ordered W<sub>0.75</sub>Mo<sub>0.25</sub>Se<sub>2</sub> (Pmm2, no. 25), (010) biaxial strain, ε = +1.5% / PBE+D3(BJ) / volume per atom 20.3 Å³ per atom
Hf2TiTe6 (P-3m1) / rev-vdW-DF2 / volume per atom 28.6 Å³ per atom
As1 Ga2 N1 (P3m1, no. 156) / LDA / volume per atom 16.4 Å³ per atom
CsCl-type LaMg, (110) biaxial strain, ε = -0.5% / PET-OMAD-S (machine-learned potential) / volume per atom 29.8 Å³ per atom [measured: unstrained LaMg (Pm-3m): volume 31.29 Å³/atom (diffraction)]
tetragonal Mo<sub>2</sub>N / PET-OMAD-S (machine-learned potential) / volume per atom 11.8 Å³ per atom [measured: volume 11.76 Å³/atom (diffraction)]
Ge2Si (Imm2), at 4 GPa / GFN1-xTB (tight binding) / volume per atom 22.4 Å³ per atom
ordered Sn<sub>0.25</sub>Si<sub>0.75</sub>O<sub>2</sub> (P3m1, no. 156) / MACE-MPA-0+D3(BJ) (machine-learned potential) / volume per atom 19.6 Å³ per atom
N8 Nb5 Ta2 V1 (P3m1, no. 156), 3 GPa / PET-MAD-S 1.6 (machine-learned potential) / volume per atom 12.5 Å³ per atom
AlCoPtNi (Pmmm), -2% uniaxial strain along [001] / EAM (force field) / volume per atom 13.0 Å³ per atom
PbMgS2 (R-3m) / PET-MAD-S 1.6 (machine-learned potential) / volume per atom 22.1 Å³ per atom
Fe1 Ni3 Pd2 (P4mm, no. 99) / EAM (force field) / volume per atom 12.5 Å³ per atom
AlB2-type MoB<sub>2</sub>, (0001) biaxial strain, ε = -1% / PET-OMAD-S (machine-learned potential) / volume per atom 8.6 Å³ per atom [measured: unstrained MoB2 (P6/mmm): volume 8.27 Å³/atom (diffraction)]
fluorite-type SnO<sub>2</sub> / PBE+SOC / volume per atom 11.3 Å³ per atom [measured: SnO2 (P42/mnm): volume 11.92 Å³/atom (diffraction)]
C1 Ge2 Si3 (Imm2, no. 44), (001) biaxial strain, ε = +1.5% / PBEsol / volume per atom 17.2 Å³ per atom
RuCuAl2 (P4/mmm), -1% biaxial strain in the (100) plane / PBE / volume per atom 13.3 Å³ per atom
W2NbCN2 (P3m1) / PBE / volume per atom 10.7 Å³ per atom